Simulation summary

[PBEsol] V4CN3 (Cmmm, no. 65): formation energy = -1.04 eV/atom
[PBE] B2S2Te (I41md): lattice constant a = 6.256 Å, lattice constant c = 8.736 Å, density = 4.144 g/cm³, mean distance to the nearest neighbour = 2.009 Å, shortest distance from Te to its first shell of neighbours = 2.264 Å, longest distance from Te to its first shell of neighbours = 2.264 Å
[PET-MAD-S 1.6 (machine-learned potential)] Pb3Si5 (Cm, no. 8): shear modulus (Hill average) = 15.72 GPa, Young's modulus (Hill average) = 42.63 GPa, Poisson's ratio (Hill average) = 0.356, longitudinal speed of sound in a polycrystal = 3.392 km/s, transverse speed of sound in a polycrystal = 1.603 km/s, elastic Debye temperature = 181.6 K
[PBE+U] Al5Ni3Eu2 (Ibam, no. 72): largest spin moment on one atom = 6.690 μB
[PBE] InGaAlAs3 (P3m1): formation energy = -0.35 eV/atom
[HSE06@PBE] BiSbO4 (Cmmm), at 8 GPa: calculated band gap = 1.88 eV
[HSE06@PBE] ordered W0.5Mo0.5Se2, 2D sheet, +1.5% uniaxial strain in its plane, at right angles to a shortest lattice vector: electron affinity = 3.30 eV
[MACE-MPA-0 (machine-learned potential)] NbTa2HfN4 (P-6m2, no. 187), P-6m2 order with 40% unlike pairs: energy relative to the P3m1 order with 20% unlike pairs = -5.779 meV/atom
[r²SCAN+rVV10] trigonal tellurium (P3_121, no. 152), at 1.5 GPa: volume = 32.5 Å³/atom [observed: Te (P3121) at ambient pressure: volume 34.00 Å³/atom (diffraction)]
[rev-vdW-DF2] Pb3Sn3C4Ge2 (P3m1, no. 156): volume = 21.4 Å³/atom
[PET-OMat-S (machine-learned potential)] GaNi2Nb (P4/mmm, no. 123): formation energy = -0.30 eV/atom
[PBE] B1 aluminium nitride, -1.5% biaxial strain in the (110) plane: calculated smallest direct gap = 5.609 eV [observed: AlN (F-43m): smallest direct gap 5.93 eV (film, spectroscopic ellipsometry)]